r²SCAN predicts that CsF6Sb in R-3 has an atomic volume of 18.1 Å^3/atom. As measured, CsF6Sb (R-3) has a volume of 18.62 Å³/atom (diffraction).
r²SCAN gives Nd2Cu2O5 in Pbam an atomic volume of 11.9 Å^3/atom.
r²SCAN predicts that MgGa2N2 in P63/mmc has an atomic volume of 11.6 Å^3/atom.
r²SCAN gives CsSc4Se6 in Pmm2 an atomic volume of 28.4 Å^3/atom.
r²SCAN predicts that Cu3Ta2O8 in P-1 has an atomic volume of 11.5 Å^3/atom.
HSE06 predicts that F6H8MgN2Ru in I4/m has an atomic volume of 7.8 Å^3/atom.
r²SCAN gives C2TaTc in Imm2 an atomic volume of 10.6 Å^3/atom.
r²SCAN gives LaNaO7Sb2 in Imma an atomic volume of 13.1 Å^3/atom.
r²SCAN predicts that Be3(PO4)2 in R3 has an atomic volume of 9.5 Å^3/atom.
r²SCAN predicts that Cu2O11Te2W4 in Cmcm has an atomic volume of 15.9 Å^3/atom.
r²SCAN predicts that GeO4W in P21/c has an atomic volume of 13.5 Å^3/atom.
r2SCAN+rVV10 predicts that CsNa2O4RbZr in Ima2 has an atomic volume of 19.2 Å^3/atom.
r²SCAN gives CoSi2Y in Cmcm an atomic volume of 16.1 Å^3/atom.
r²SCAN predicts that W4Si8N16F in P-6m2 has an atomic volume of 10.6 Å^3/atom.
r²SCAN gives aeschynite-type CaNb2O6 an atomic volume of 12.4 Å^3/atom. Experimentally, CaNb2O6 (Pbcn) has a volume of 12.41 Å³/atom (diffraction).
r²SCAN predicts that AsP3Si2Ta in Pnma has an atomic volume of 20.4 Å^3/atom.
r²SCAN predicts that spinel HgIn2S4 has an atomic volume of 23.4 Å^3/atom. Measurements on HgIn2S4 (Fd-3m) find a volume of 22.57 Å³/atom (diffraction).
r²SCAN predicts that GaTeY in P-3m1 has an atomic volume of 29.6 Å^3/atom.
r2SCAN+rVV10 predicts that AsSe2 in C2/m has an atomic volume of 26.9 Å^3/atom.
r2SCAN+U predicts that H6NiO6Sn in P21 has an atomic volume of 8.0 Å^3/atom.
HSE06 gives As3K2NaO12Y2 in I41/acd an atomic volume of 14.4 Å^3/atom.
HSE06 gives Ca5LiO9V3 in C2/m an atomic volume of 11.9 Å^3/atom.
r2SCAN+U predicts that WMoO6 in P21/c has an atomic volume of 13.3 Å^3/atom.
HSE06+D3 gives Cu2KPS4 in I-42m an atomic volume of 19.0 Å^3/atom.